{"compound": "alpha-CuInSe₂", "method": "PET-OMAD-S (machine-learned potential)", "volume [Å³/atom]": 24.1, "lab value": "volume = 24.26 Å³/atom (diffraction)"}
{"compound": "tetragonal Sc₃CoPt₂", "space_group": "P4/mmm, tetragonal", "system": "biaxially strained by +0.75% in the (001) plane", "method": "GGA-PBEsol", "volume [Å³/atom]": 16.6}
{"compound": "tetragonal Ba₂Mo₂NO₅", "space_group": "P4/mmm, tetragonal", "method": "r2SCAN meta-GGA", "volume [Å³/atom]": 13.2}
{"compound": "L10 TiRh", "system": "biaxially strained by -2% in the (001) plane", "method": "r2SCAN+rVV10", "volume [Å³/atom]": 14.4, "lab value": "unstrained TiRh (P4/mmm): volume = 14.60 Å³/atom (diffraction)"}
{"compound": "B1 AlN", "system": "-1% uniaxial strain parallel to [110]", "method": "MEAM (force field)", "volume [Å³/atom]": 8.5, "lab value": "unstrained AlN (P63mc): volume = 10.43 Å³/atom (diffraction)"}
{"compound": "CoNiCu4Al4", "space_group": "Cm", "system": "at 3 GPa", "method": "GGA-PBEsol", "volume [Å³/atom]": 12.7}
{"compound": "Hf2ZrCo2Ga6", "space_group": "Pmmn", "method": "GGA-PBE", "volume [Å³/atom]": 16.1}
{"compound": "PbHg2Se2Te", "space_group": "Immm", "method": "PET-OMAD-S (machine-learned potential)", "volume [Å³/atom]": 26.3}
{"compound": "monoclinic Rb₂YBiS₄", "space_group": "P2/m, monoclinic", "method": "r2SCAN meta-GGA", "volume [Å³/atom]": 28.1}
{"compound": "triclinic C₁₅H₁₅N₃O₂", "space_group": "P1̄, triclinic", "system": "at 3 GPa", "method": "rVV10", "volume [Å³/atom]": 7.9, "lab value": "C15H15N3O2 (P-1) at ambient pressure: volume = 9.46 Å³/atom (120 K, diffraction)"}
{"compound": "trigonal MgCd₃Zn₂S₆", "space_group": "P3m1, trigonal", "system": "biaxially strained by -2% in the (112̄0) plane", "method": "PET-MAD-S 1.6 (machine-learned potential)", "volume [Å³/atom]": 22.6}
{"compound": "tetragonal FeCo₅Ga₄", "space_group": "P4/mmm, tetragonal", "system": "biaxially strained by +0.8% in the (100) plane", "method": "SevenNet-0 (machine-learned potential)", "volume [Å³/atom]": 12.0}
{"compound": "tetragonal Hf₃ZrO₈", "space_group": "I4̄2m, tetragonal", "system": "biaxially strained by -1% in the (001) plane", "method": "r2SCAN meta-GGA", "volume [Å³/atom]": 11.0}
{"compound": "CuAuLi8", "space_group": "I41/a", "system": "+1% biaxial strain in the (001) plane", "method": "r2SCAN+SOC", "volume [Å³/atom]": 16.0}
{"compound": "orthorhombic Dy₂FeRu₃Si₄", "space_group": "C222, orthorhombic", "method": "GGA-PBEsol", "volume [Å³/atom]": 15.8}
{"compound": "cubic Cs₂PtI₆", "space_group": "Fm3̄m, cubic", "system": "biaxially strained by +0.75% in the (111) plane", "method": "GGA-PBEsol", "volume [Å³/atom]": 40.4, "lab value": "unstrained Cs2PtI6 (Fm-3m): volume = 38.59 Å³/atom (diffraction)"}